First-principles data

Ti2Nb2Ge3 in R-3m
functional: MACE-MPA-0 (machine-learned potential)
remark: doubtful: it relaxed to a cell whose proportions differ from the given one's by over 8%; without LO-TO splitting
highest zone-center phonon: 255 cm-1

Ag2Cd2InGa in Pm
functional: r²SCAN+D3(BJ)-ATM
calculated band gap: 0.00 eV

Sn2ZnN in P63/mmc
functional: DFT (LDA)
remark: doubtful
density of states within about 0.2 eV of the Fermi level: 0.381 states/eV per atom

SrHfO3 in Cmcm, -1% uniaxial strain along [100]
functional: DFT (PBEsol)
calculated smallest direct gap: 3.496 eV
experimental value: SrHfO3 (Pnma): band gap = 6.1 eV (film, spectroscopic ellipsometry)

Ta5VCoSb in Pmm2
functional: DFT (PBEsol)
density of states within about 0.2 eV of the Fermi level: 1.212 states/eV per atom
spin polarisation near the Fermi level: 21.42 %
shear modulus (Hill average): 81.38 GPa
Young's modulus (Hill average): 215.5 GPa
largest spin moment on one atom: 0.687 μB
Poisson's ratio (Hill average): 0.324

Ga5AlP2As4 in Pmm2, [010], [001] shear strain component = +5.4%
functional: DFT (r2SCAN)
mean distance to the nearest neighbour: 2.391 Å
shortest distance from Ga to its first shell of neighbours: 2.359 Å
longest distance from Ga to its first shell of neighbours: 2.477 Å

CoNi in Pmma, under an applied pressure of 20 GPa
functional: hybrid DFT (HSE06)
magnetic moment: 1.33 μB/atom
experimental value: CoNi (Fm-3m) at ambient pressure: saturation moment per atom = 1.2 μB (extrapolated to 0 K and infinite field, magnetic induction)

SiO2 in Ia-3d, under biaxial strain of -1.5% in the (111) plane
functional: non-SCC DFTB (tight binding)
volume: 16.2 Å³/atom
experimental value: unstrained SiO2 (P3121): volume = 12.58 Å³/atom (diffraction)